DFT results

At the HSE06@PBE level, rhombohedral RbLiTa$_2$O$_6$ (R3) (using the KLiTa$_2$O$_6$ cell parameters) shows a computed smallest valence-to-conduction band gap at the same k-point of 4.627 eV.
Measurements on unstrained MgO (Fm-3m) find a band gap of 7.8 eV. At the HSE06@PBE level, rock-salt MgO ((001)-plane biaxial strain: +0.8%) shows a computed smallest valence-to-conduction band gap at the same k-point of 6.383 eV.
According to HSE06@PBE, vacancy-ordered double perovskite rubidium hexachloroplatinate (at the lattice parameters of Cs2PtCl6) has a computed smallest valence-to-conduction band gap at the same k-point of 3.429 eV.
At the PBE0 level, trigonal In$_5$BN$_6$ (P31m) shows a computed smallest valence-to-conduction band gap at the same k-point of 1.821 eV.
Experiment gives unstrained SnS (orthorhombic, Pnma) a smallest direct gap of 1.3 eV. At the GLLB-SC level, orthorhombic SnS (Pnma) (-2% axial strain in the [001] direction) shows a computed smallest valence-to-conduction band gap at the same k-point of 1.321 eV.
According to HSEsol, monoclinic BiGa$_2$AlN$_4$ (Pm) has a computed smallest valence-to-conduction band gap at the same k-point of 1.526 eV.
According to DFT (PBE), Ge5SnN8 (F-43m) has a computed smallest valence-to-conduction band gap at the same k-point of 1.435 eV.
At the optB88-vdW level, rhombohedral LaLuAl$_2$O$_6$ (R3) (ε$_{biax}$ = +1% in the (0001) plane, all other strains zero) shows a computed smallest valence-to-conduction band gap at the same k-point of 5.256 eV.
At the DFT-LDA level, Ag3NbO4 (C2/c) shows a computed smallest valence-to-conduction band gap at the same k-point of 1.369 eV.
Measurements on GaSe (P-6m2) find a smallest direct gap of 2.13 eV (10 K, quoted from Cingolani 1988). At the GW (G0W0 from PBE) level, 2H ε-GaSe shows a computed smallest valence-to-conduction band gap at the same k-point of 1.648 eV.
At the DFT (PBEsol) level, monoclinic InGa$_2$Al$_3$N$_6$ (Cm) (-1.5% axial strain in the [100] direction) shows a computed smallest valence-to-conduction band gap at the same k-point of 2.382 eV.
According to GW (G0W0 from PBE), orthorhombic ordered AlP$_{0.75}$As$_{0.25}$ (Amm2) (-1.2% axial strain in the [010] direction) has a computed smallest valence-to-conduction band gap at the same k-point of 2.158 eV.